| compound | symmetry | system | theory | remark | result | measured |
|---|---|---|---|---|---|---|
| monoclinic In₂BiSbO₄ | P2/m, No. 10 | - | TM | doubtful | average DOS within approximately ±0.4 eV of the Fermi level 0.174 states/eV per atom | - |
| rhombohedral Ag₃Mn₃VSe₈ | R3̄m, No. 166 | - | r2SCAN | - | unit-cell parameter a 7.415 Å; c 19.76 Å | - |
| orthorhombic Pd₂In | Pnma, No. 62 | - | r2SCAN | - | E_form -0.56 eV/atom | formation enthalpy -181.2 kJ/mol (powder, 320 K, liquid-tin solution calorimetry) |
| W₂Mo₃S₉Se | - | N atom occupying a S lattice site (site 8 of 9) in a sheet, 11.1% N | rVV10 | doubtful | work function Φ 5.78 eV | - |
| monoclinic Ga₈SeS₇ | Cm, No. 8 | - | PET-OMat-S+D3(BJ) (machine-learned potential) | - | bulk elastic modulus 36 GPa | - |
| tetragonal Sc₂InAl₂N₅ | I4mm, No. 107 | Ti atom occupying a Sc lattice site (site 2 of 2), 1 in 10 | HSE06 | doubtful | net μ_spin per cell 0.000 μ_B; largest local magnetic moment (spin contribution) 0.000 μ_B | - |
| TiAuAl | F-43m | (110) surface, 6.4 Å film | PBEsol+DMFT | - | theoretical band gap 0.00 eV | - |
| MnRuSe2 | P-4m2 | sheet, 3 layers | rVV10 | - | net magnetization 0.52 μ_B/atom | - |
| tetragonal Pt₂Ni₃ | I4/mmm, No. 139 | (101) slab, 10.6 Å film | CHGNet 0.3.0 (machine-learned potential) | - | γ_surf 1.59 J/m² | - |
| tetragonal BaPt₄Si₄ | I4/m, No. 87 | (100) slab, 8.4 Å film | PBEsol | - | average DOS within approximately ±0.2 eV of the Fermi level 0.332 states/eV per atom | - |
| rhombohedral Sn₆CuAg₅ | R3̄, No. 148 | - | HSE06 | - | E_form 0.08 eV/atom | - |
| Ba3W2O9 | R-3m | Ca substituting for Ba (site 1 of 2), 1 in 12 | PBEsol | - | substitution energy E_sub 0.53 eV | - |
| CdHgSe2 | I-42d | As substituting for Se, 1 in 16 | LDA | - | substitution energy E_sub 1.41 eV | - |
| orthorhombic Ru₅AuGa₆ | Immm, No. 71 | (001) slab, 6.4 Å film | optB88-vdW | - | theoretical band gap 0.00 eV | - |
| tetragonal Cu₂CrSe₄ | I4̄2m, No. 121 | - | HSE06 | - | theoretical minimum direct band gap 1.036 eV | - |
| rhombohedral LaAlS₃ | R3̄c, No. 167 | - | WC | - | theoretical band gap 1.32 eV | - |
| cubic TaW₂Mo | F4̄3m, No. 216 | (110) slab, 6.7 Å film | PBEsol | - | γ_surf 3.45 J/m² | - |
| monoclinic Cu₂CdGeSTe₃ | Cm, No. 8 | - | HSE06 | - | average volume per atom 26.5 A^3/atom | - |
| monoclinic Ca₃Y₃P₃Te₂S | Cm, No. 8 | - | r2SCAN | - | bulk elastic modulus 61 GPa | - |
| tetragonal Au₂Cu₂SnBi | I4mm, No. 107 | Ni atom occupying an Au lattice site (next to 1 Au, 4 Bi, 4 Cu and 1 Sn), 1 in 10 | LDA | doubtful: it includes the strain energy of another functional's geometry | substitution energy E_sub 0.36 eV | - |
| trigonal NaFeAlH₆ | P312, No. 149 | neutral Al-on-Fe antisite defect, 72-atom cell, from the pure elements | PBEsol | - | defect formation energy 1.25 eV | - |
| orthorhombic MnTe₂ | Cmcm, No. 63 | neutral Te-on-Mn antisite defect, 24-atom cell, Mn-rich | vdW-DF2 | doubtful: it includes the strain energy of another functional's geometry | defect formation energy 2.89 eV | - |
| TaCu2Al | P4mm | (110) surface, 9.9 Å film | r2SCAN | - | γ_surf 2.10 J/m² | - |
| Ga5Al3As8 | P-4m2 | Te substituting for As (next to 1 Al and 3 Ga), 1 in 32 | r2SCAN+rVV10 | doubtful: it includes the strain energy of another functional's geometry | substitution energy E_sub 1.14 eV | - |